Simulation summary

TiWAl$_{2}$ (P4/mmm); PET-OMat-S (machine-learned potential) (remark: without LO-TO splitting); highest zone-center phonon frequency: 301 cm-1
GdAlO$_{3}$ (gadolinium aluminate) (Pm-3m); rigid-ion Morse (force field); volume: 10.8 Å³/atom; vs experiment: GdAlO3 (Pnma): volume 10.38 Å³/atom (295 K, diffraction)
In$_{4}$Se$_{3}$S (R3m), -0.8% biaxial strain in the (0001) plane; PBE+D3(BJ); computed smallest direct gap: 0.359 eV
Ga$_{5}$AlN$_{6}$ (R3); PBEsol; mean electron effective mass: 0.20 m_e